Computed values

* In2Al2SbAs3 (P3m1): hybrid DFT (HSE06) (remark: doubtful: it includes the strain energy of another functional's geometry) formation enthalpy -0.4 eV per atom
* Pd3In4 (C2/m): SevenNet-0 (machine-learned potential) atomic volume 21 Å³ per atom
* KMnVF6 (P312), -3% biaxial strain in the (0001) plane: CHGNet 0.3.0 (machine-learned potential) atomic volume 17 Å³ per atom
* C6H16Al2Cl4N2 (P-1), at 0.5 GPa: PET-OMAD-S+D3(BJ) (machine-learned potential) softest optical mode frequency at q = 0 (negative if unstable) 63.22 cm⁻¹
* ordered GaAsSe1.5Te1.5 (P2/m), +1% uniaxial strain along [010]: r2SCAN+SOC density of electronic states g(E) within roughly 0.2 eV on either side of the Fermi level 0.308 states/eV per atom
* Zn5Cu (P4/mmm), on the lattice of Ag5Cu: DFT (PBEsol) average nearest-neighbor distance 2.750 Å, average distance from the Zn site to its 12 nearest neighbors 2.837 Å
* C7H12Cl6N6O6 (C2): TASK calculated E_gap 5.0 eV
* BaCrPO6 (P312): vdW-DF-cx maximum site-projected spin moment 1.016 μ_B
* AgCuIn2Bi4 (P3m1): PET-OMat-S (machine-learned potential) atomic volume 29 Å³ per atom
* MnTe2 (Fd-3m): DFT (r2SCAN) calculated E_gap 0.0 eV
* Rb4AuI2Cl (Imma): DFT (r2SCAN) formation enthalpy -1.5 eV per atom
* BaSrMn4O8 (P-31m): PBEsol+DMFT calculated E_gap 0.0 eV
* V3Co7 (C2/m), +1% biaxial strain in the (100) plane: MEAM (force field) strain energy 1.837 meV per atom, average in-plane stress (tensile positive) 2.611 GPa
* Ag2ZnBr2I2 (P1): GFN1-xTB (tight binding) θD from the mean sound velocity 116.2 K
* YMnCuP2 (I-4m2): DFT (PBEsol) (remark: not the ground state) atomic volume 14 Å³ per atom
* β-CuCNS (R3m), -2% biaxial strain in the (10-10) plane: HSEsol calculated E_gap 3.3 eV; vs observed: unstrained CuCNS (beta, hexagonal (rhombohedral), R3m): band gap 3.6 eV (powder, UV-visible absorption)
* CuPdTi2 (Pm): DFT (PBEsol) formation enthalpy -0.3 eV per atom
* NaSrHfNbO6 (F-43m), +2% biaxial strain in the (001) plane: DFT (PBEsol) strain energy 12.85 meV per atom, average in-plane stress (tensile positive) 7.856 GPa
* Y2Cr2B3 (C2/m): AM05 (remark: doubtful: it includes the strain energy of another functional's geometry) formation enthalpy -0.1 eV per atom
* Ni2CoAl3 (P3m1): hybrid DFT (HSE06) formation enthalpy -0.3 eV per atom
* La2SnBr2 (R-3m): HSE06+D3 atomic volume 36 Å³ per atom
* Sr2Ta2O7 (Cmc21), +3% biaxial strain in the (001) plane, other dimensions held: M06-SX calculated direct gap Eg,dir 4.866 eV; vs observed: unstrained Sr2Ta2O7 (Cmcm): band gap 4.6 eV
* Ca2OsBiO6 (R-3), -3% biaxial strain in the (0001) plane, other dimensions held: hybrid DFT (HSE06) maximum site-projected spin moment 2.228 μ_B, median of the energy distribution of optical transitions 7.034 eV, strain energy 32.97 meV per atom, average in-plane stress (tensile positive) -13.31 GPa
* TaNbAs2 (Imm2), -2.4% biaxial strain in the (001) plane: hybrid DFT (HSE06) strain energy 22.93 meV per atom, average in-plane stress (tensile positive) -8.452 GPa
* CSe2 (Cmce), at 4 GPa: HSE06+D3(BJ) calculated direct gap Eg,dir 1.994 eV
* Sn3Cl8 (P21/c): CAM-B3LYP calculated direct gap Eg,dir 5.536 eV
* Cr3Ge (Pm-3n): PBEsol+DMFT largest long-lived d-shell local moment in the paramagnetic state 0.186 μ_B, largest instantaneous d-shell magnetic moment 1.956 μ_B, quasiparticle mass enhancement 1.278
* Zr2Sn3S2Se8 (P3m1): r2SCAN-L (remark: doubtful: it includes the strain energy of another functional's geometry) formation enthalpy -0.9 eV per atom
* Ta3MoN2 (P3m1), +3% biaxial strain in the (0001) plane: HISS+SOC atomic volume 13 Å³ per atom
* Cu2CrSnSe4 (I-42m): DFT (r2SCAN) net magnetic moment μ 0.5 μB/atom
* AgAuZnSiS4 (I-4), +2% biaxial strain in the (001) plane, other dimensions held: BLYP calculated E_gap 0.7 eV
* V6AlSn (P3): DFT (r2SCAN) density of electronic states g(E) within roughly 0.4 eV on either side of the Fermi level 1.198 states/eV per atom, relative energy E_rel (reference: Pm-3 ordering) -24.39 meV per atom